In the lab, SnO2 (P42/mnm) shows a band gap of 3.5 eV (n-type electrode). With r²SCAN, we obtain for SnO2 [Pnma, #62] a theoretical band gap of 2.22 eV.

With HSE06, we obtain for K3AlH6 [P21/c] a theoretical band gap of 4.04 eV.

With HSE06, we obtain for CsGeF3 [R3m, #160] a theoretical band gap of 4.90 eV.

Calculations on Hg2InTaO6 [R-3, #148] with r²SCAN yield a theoretical band gap of 1.55 eV.

Measurements on AgAlS2 (I-42d) find a band gap of 3.13 eV (single crystal, room-temperature gap). Calculations on AgAlS2 [P3m1] with r2SCAN+rVV10 yield a theoretical band gap of 2.32 eV.

Calculations on BeGa5Te6 [Cm, #8] with r²SCAN yield a theoretical band gap of 0.00 eV.

With HSE06, we obtain for Li2ZnGeO4 [I-4] a theoretical band gap of 5.03 eV.

Calculations on K3AlO3 [C2/m, #12] with HSE06 yield a theoretical band gap of 4.60 eV.

With r²SCAN, we obtain for MgTiW3N6 [P6_322, #182] a theoretical band gap of 0.00 eV.

In the lab, Y2O2S (P-3m1) shows a band gap of 4.8 eV. Calculations on hexagonal Y2O2S [P-3m1] with evGW0 yield a theoretical band gap of 5.06 eV.

Calculations on LiScC [P4/nmm, #129] with TASK yield a theoretical band gap of 0.00 eV.

With HSE06+D3, we obtain for InGaTeO6 [P4_2nm, #102] a theoretical band gap of 2.96 eV.

Calculations on ScGaS2 [R-3m, #166] with HSE06+D3 yield a theoretical band gap of 0.61 eV.

With HSE06, we obtain for Tl2ZrBr6 [P4/mnc, #128] a theoretical band gap of 3.54 eV.

With an optimally tuned hybrid with spin-orbit coupling, we obtain for NaLiBa2H6 [Fm-3m, #225] a theoretical band gap of 4.06 eV.

With r2SCAN+D4, we obtain for YSiTe [P4/nmm] a theoretical band gap of 0.00 eV.

With r2SCAN+rVV10, we obtain for Na3BiS4 [P63/mmc] a theoretical band gap of 0.59 eV.

Calculations on AcPdAlSi2 [I4mm, #107] with r²SCAN yield a theoretical band gap of 0.00 eV.

Calculations on Au4TiTe4 [P-43m, #215] with r2SCAN+rVV10 yield a theoretical band gap of 0.70 eV.

Calculations on matlockite-type SrClF [P4/nmm, #129] with HSE06 yield a theoretical band gap of 7.34 eV.

With r²SCAN, we obtain for SrHCl [P4/nmm, #129] a theoretical band gap of 4.41 eV.

Calculations on Li2GeF6 [P4_2/mnm, #136] with HSE06 yield a theoretical band gap of 8.81 eV.

Calculations on NaLuO2 [C2/c, #15] with HSE06 yield a theoretical band gap of 5.63 eV.

In experiments on PbClF (P4/nmm), the optical gap is 4.59 eV (single crystal, transmission edge). Calculations on matlockite PbClF with HSE06+D3 yield a theoretical band gap of 4.55 eV.